Calculated properties

InGa4Sb5 (I-4), (100) surface, 19.6 Å film | HSE06 hybrid DFT | IP: 4.85 eV
AgInGeO4 (100) (#82), t_film = 5.4 Å | SOGGA | IP: 6.66 eV
Mg3S2Se (Cc), (010) surface, 12.2 Å film | HSE06 hybrid DFT | IP: 6.96 eV
tin sesquioxide (#148), two-dimensional crystal, number of layers: 2 | sX-LDA | IP: 5.82 eV
ThTlTe2Br (110) (#11), t_film = 8.0 Å | r²SCAN+SOC | IP: 5.77 eV
HgGeSe (11-20) (#156), t_film = 9.8 Å | MS0 | IP: 4.70 eV
HgZn2S3 (P3m1), (11-20) surface, 7.8 Å film | r2SCAN meta-GGA | IP: 6.16 eV
ZnTe (F-43m), (110) surface, 12.8 Å film | LAK | IP: 5.37 eV; vs experimental value: ionisation energy = 5.75 eV ((110) face)